[PBE] ZrPtSn [F-43m], (110) surface, 13.6 Å film: work function = 4.1 eV
[LDA] MoGeSi [I4mm, #107], (1 1 0) surface plane, 7.0 Å film: work function = 4.5 eV
[SCAN] HfC (hafnium monocarbide), (110) surface slab, about 10 Å thick, with S for the outermost C: work function = 3.6 eV
[LDA] beta-ZrSi [Cmcm], (110) surface, 14.0 Å film: work function = 3.0 eV
[r2SCAN+D3(BJ)] TaSnS2Se2 [Pm], sheet, 1 layer (remark: doubtful): work function = 5.3 eV
[PBEsol] WTaN₂ [P3m1, #156], (112̄0) surface plane, 4.5 Å film: work function = 3.5 eV
[PBE] NiPt₂, (0001) surface slab, about 13 Å thick ({111} on the underlying cubic axes): work function = 5.4 eV
[PBEsol] Ti₂CN [R3̄m, #166], (112̄0) surface plane, 4.5 Å film: work function = 3.9 eV
[PBE] ZrHfH₄ [C2/m, #12], (0 1 0) surface plane, 7.0 Å film: work function = 2.9 eV
[r2SCAN] InSe (indium(II) selenide) [Pnnm, #58], (0 1 0) surface plane, 22.1 Å film: work function = 4.3 eV; vs experimental value: InSe (R3m): work function 4.5 eV ((001) face, XPS secondary-electron cutoff)
[PBEsol] NbN (niobium mononitride), (112̄0) surface slab, about 7 Å thick: work function = 4.1 eV
[LDA] MoVAs₂ [P3̄m1, #164], (101̄0) surface plane, 8.6 Å film: work function = 4.9 eV
[r2SCAN+D3(BJ)] SrSi₂ (strontium disilicide) [R3̄m, #166], (112̄0) surface plane, 9.7 Å film: work function = 3.2 eV
[PBEsol] B2 RuSc, (1 1 0) surface plane, 11.3 Å film: work function = 3.8 eV
[LDA] NiSbS (nickel antimonide sulfide) [P2₁3, #198], (0 0 1) surface plane, 11.7 Å film: work function = 4.9 eV
[r2SCAN] AlCuNi [I4mm, #107], (1 1 0) surface plane, 6.2 Å film: work function = 4.8 eV